Simulation summary

* ScGe2SbS5 (space group P3m1), sheet, 1 layer: rev-vdW-DF2 theoretical VBM–CBM gap 0.89 eV
* SnS2 (space group Fd-3m): PBE+D3(BJ) theoretical widest gap in the density of states around EF 1.162 eV, theoretical HOMO-LUMO energy gap ΔEHL 1.162 eV; vs lab value: SnS2 (P-3m1): band gap 2.2 eV (n-type)
* GeBiSbTe4 (space group R3m), sheet, 1 layer: rev-vdW-DF2 (remark: doubtful) electron affinity (EA) 4.45 eV
* nickel oxide (NiO) (space group R-3m, no. 166), antimony substitutional on nickel, 1 out of 14: PBEsol+U (remark: doubtful: the moment doesn't fit the electron count, so bands are partly filled on this k-mesh) net magnetic moment of the simulation cell (spin only) 1.613 μB, maximum local spin moment 1.628 μB
* tin germanide (SnGe2) (space group C2/m, no. 12), (100) slab, slab thickness 6.3 Å, H-passivated: PBE+D3(BJ) electron affinity (EA) 3.88 eV
* Pb1 S1 Sn1 Te1 (space group R3m, no. 160): GGA-PBE (remark: doubtful: the gap is so narrow that the bands may be inverted) conduction-band effective mass 0.13 m₀
* Al5BN4P2 (space group P3m1), neutral Al vacancy (site 3 of 5), 36-atom cell: GGA-PBE near-Fermi-level density of states (DOS, window half-width ≈ 0.4 eV) 0.101 states/eV per atom
* cadmium aluminum gallium sulfide (CdAlGaS4) (space group P2, no. 3), bismuth substitutional on cadmium (site 2 of 2), 1 out of 4: GGA-PBE substitutional energy 2.32 eV
* (10-10) Pb3 Se1 Te2 surface (space group P-3m1, no. 164), 7.8 Å thick: GGA-PBEsol ionisation energy 4.70 eV
* (11-20) As4 Ga3 In2 P1 surface (space group R3m, no. 160), 8.2 Å thick: r²SCAN electron affinity (EA) 3.85 eV
* Al4 As1 P3 (space group R3m, no. 160): GGA-PBE lattice constant a 3.936 Å, unit cell dimension c 38.57 Å
* indium gallium aluminum antimonide (InGa2Al2Sb5) (space group R3m, no. 160), (11-20) slab, 4.4 Å thick: GGA-PBE ionisation energy 4.91 eV
* Ge1 Sb2 Se4 (space group R3m, no. 160): HSE (remark: doubtful) theoretical minimum direct band gap 0.495 eV
* Ga2 S1 Se1, neutral gallium antisite on the selenium site in a sheet, 32-site supercell: HSE (remark: doubtful) electron affinity (EA) 4.95 eV
* ScBAl2N4 (space group P-42m): PET-OMat-S (machine-learned potential) cell volume per atom 10.3 Å³ per atom
* AlCl3, Ge substituting for Al in a sheet, 12.5% Ge: HSE06+D3(BJ) theoretical widest gap in the density of states around EF 3.732 eV, theoretical HOMO-LUMO energy gap ΔEHL 1.104 eV, net magnetic moment of the simulation cell (spin only) 1 μB, maximum local spin moment 0.294 μB
* Ge1 Hf1 N8 Si4 (space group Pm, no. 6): GFN1-xTB (tight binding) cell volume per atom 12.2 Å³ per atom
* cobalt nickel bromide (CoNiBr4) (space group C2/m, no. 12): rev-vdW-DF2 lattice constant a 12.34 Å, unit-cell parameter b 3.607 Å, unit cell dimension c 6.369 Å, mass density 5.196 g/cc, mean nearest-neighbor separation 2.536 Å, conventional unit cell angle β 99.62 degrees
* ZrSSe (space group P3m1), sheet, 2 layers: LDA theoretical VBM–CBM gap 0.42 eV; vs lab value: bulk ZrSSe (alloy, P-3m1): band gap 1.32 eV (optical absorption)
* C5 Ge1 Si5 Sn1 (space group Pm, no. 6): PET-MAD-S 1.6 (machine-learned potential) bulk modulus 168 GPa
* Ru-Ir-Zn-Sn compound RuIrZnSn (space group P4mm, no. 99): PET-MAD-S 1.6 (machine-learned potential) G_VRH 87.79 GPa, VRH-averaged elastic modulus E 228.5 GPa, elastic stiffness constant C11 296.8 GPa, elastic stiffness constant C12 140.0 GPa, elastic stiffness constant C13 134.5 GPa, elastic stiffness constant C33 314.2 GPa
* MgBi2O6 (space group P42/mnm): r²SCAN cell volume per atom 12.7 Å³ per atom
* Ge3 Si4 Sn1 (space group P3m1, no. 156), arsenic substitutional on germanium (site 1 of 3), 1 out of 12: SCAN (remark: doubtful: it includes the strain energy of another functional's geometry) substitutional energy 0.53 eV
* As1 B1, film with its surfaces parallel to the (110) planes, about 14 Å thick, with nitrogen in place of the outermost arsenic: r²SCAN ionisation energy 4.71 eV